{"compound": "MgCdTe₂", "space_group": "P3m1, #156", "system": "(112̄0) facet, 4.6 Å film", "method": "PBE0@PBE", "electron affinity [eV]": 2.60}
{"compound": "InGaPAs", "space_group": "I2₁2₁2₁, #24", "system": "substitutional silicon on the arsenic site, 1 in 8", "method": "PBE", "substitution energy [eV]": 1.46}
{"compound": "WSSe", "space_group": "P-3m1", "system": "sheet, 3 layers", "method": "PBE+D3(BJ)", "remark": "doubtful", "electron affinity [eV]": 4.27}
{"compound": "PbTiO3", "space_group": "Cmm2", "system": "N substituting for O (2-fold site), under -2.4% of biaxial strain in the (110) plane, 1 in 24", "method": "PBE", "lattice constant a [Å]": 5.296, "lattice constant b [Å]": 5.505, "lattice constant c [Å]": 4.637, "mean distance from the doped site to its 2 nearest neighbours [Å]": 2.015, "change in volume per atom [%]": 0.176}
{"compound": "monoclinic CuF2", "space_group": "P21/c", "expt.": "volume 11.57 Å³/atom (diffraction)", "method": "PET-MAD-S 1.6 (machine-learned potential)", "volume [Å³/atom]": 11.4}
{"compound": "Hf₃TiN₂", "space_group": "Amm2, #38", "method": "PET-OMat-S (machine-learned potential)", "volume [Å³/atom]": 14.7}
{"compound": "Ga₄TeSe₃", "space_group": "P3m1, #156", "system": "neutral gallium-on-tellurium antisite defect, 32-atom cell, from the pure elements", "method": "PBE+D3(BJ)", "defect formation energy [eV]": 2.14}
{"compound": "In₂Ga₃AlSb₆", "space_group": "P1, #1", "system": "neutral indium monovacancy (site 2 of 2), 24-atom cell, from the pure elements", "method": "PBE", "remark": "doubtful", "defect formation energy [eV]": 1.99}
{"compound": "Ni₂CuSn", "space_group": "Ama2, #40", "system": "(100) facet, 4.2 Å film", "method": "r²SCAN", "calculated band gap [eV]": 0.00}
{"compound": "Rh5Ga2As", "space_group": "Pbam", "system": "neutral Rh-on-Ga antisite, 32-atom cell", "method": "PBE", "density of states within about 0.4 eV of the Fermi level [states/eV per atom]": 0.725}
{"compound": "SrCaPCl", "space_group": "P4/mmm, #123", "system": "(110) facet, 15.2 Å film", "method": "PBEsol", "electron affinity [eV]": 2.85}
{"compound": "LaSbOSe₂", "space_group": "P4/nmm, #129", "method": "MACE-MPA-0 (machine-learned potential)", "remark": "without LO-TO splitting", "top optical phonon [cm-1]": 440}
{"compound": "SrAu₂Se₄", "space_group": "I4₁/a, #88", "system": "neutral selenium-on-gold antisite defect, 28-atom cell", "method": "PBE0", "remark": "doubtful", "net spin moment of the cell [μB]": 0.500, "largest spin moment on one atom [μB]": 0.155}
{"compound": "LuIn₃", "space_group": "Pm3̄m, #221", "system": "(111) facet, 7.8 Å film", "method": "r²SCAN", "remark": "doubtful: it includes the strain energy of another functional's geometry", "surface energy [J/m2]": 0.73}
{"compound": "hcp elemental iron", "space_group": "P6₃/mmc, #194", "expt.": "Fe (Im-3m): volume 11.77 Å³/atom (300 K, diffraction)", "method": "PET-OMAD-S (machine-learned potential)", "volume [Å³/atom]": 9.8}
{"compound": "InI", "space_group": "Cmcm", "system": "(100) surface, 4.7 Å film", "method": "LDA", "calculated smallest direct gap [eV]": 2.042}